First-principles data

Formula  Symmetry  Method  Result  measured
marcasite-type RuAs2  Pnnm  BLYP  calculated E$_{g}$ 0.42 eV  optical gap 0.8 eV (powder, 295 K, approximate, diffuse reflectance)
Ba2NiWO6  Fm-3m  rev-vdW-DF2  sound velocity, longitudinal 5.50 km/s; shear-wave speed 3.05 km/s; Debye temperature 428 K  -
rhombohedral gallium trifluoride  -  optB86b-vdW  mean atomic volume 11.5 Å^3/atom  volume 11.77 Å³/atom (293 K, diffraction)
antifluorite dirubidium oxide  -  r2SCAN+D3  cell length a 6.698 Å  a = 6.742 Å (cubic)
chalcopyrite copper gallium disulfide  -  HSEsol  cell length a 5.297 Å; unit-cell parameter c 10.439 Å  a = 5.36 Å (298 K)
trithorium tetranitride (Th$_{3}$N$_{4}$)  R$\bar{3}$m  HSE06  heat of formation -1.71 eV per atom  formation enthalpy -1300 kJ/mol (298 K)
Pt  Fm-3m  vdW-DF-cx  cell length a 3.927 Å  a = 3.924 Å (fcc)
Na$_{2}$ZnSn$_{2}$S$_{6}$  Fdd2  r2SCAN0  heat of formation -0.90 eV per atom  -
chalcopyrite magnesium silicon diphosphide  -  RPBE  mean atomic volume 21.7 Å^3/atom  volume 20.65 Å³/atom (diffraction)
BaMn$_{2}$P$_{2}$  I4/mmm  B3LYP  mean atomic volume 23.1 Å^3/atom  volume 21.29 Å³/atom (diffraction)
LaV$_{2}$Al$_{20}$  Fd$\bar{3}$m  r2SCANh  mean atomic volume 16.4 Å^3/atom  volume 16.99 Å³/atom (293 K, diffraction)
europium (Eu)  Im$\bar{3}$m  BLYP  cell length a 4.458 Å  -
TiAu$_{2}$  I4/mmm  HSE06  cell length a 3.427 Å; unit-cell parameter c 8.662 Å  a = 3.419 Å
melilite-type Sr$_{2}$CdGe$_{2}$OS$_{6}$  -  r2SCANh  mean atomic volume 24.2 Å^3/atom  -
RTP (RbTiO(PO$_{4}$))  Pna2$_{1}$  r2SCANh  cell length a 12.946 Å; lattice parameter b 6.507 Å; unit-cell parameter c 10.521 Å  a = 12.995, b = 6.518, c = 10.582 Å (diffraction, on the paper's own axes)
defect chalcopyrite zinc selenogallate  -  LDA  mean atomic volume 22.7 Å^3/atom  -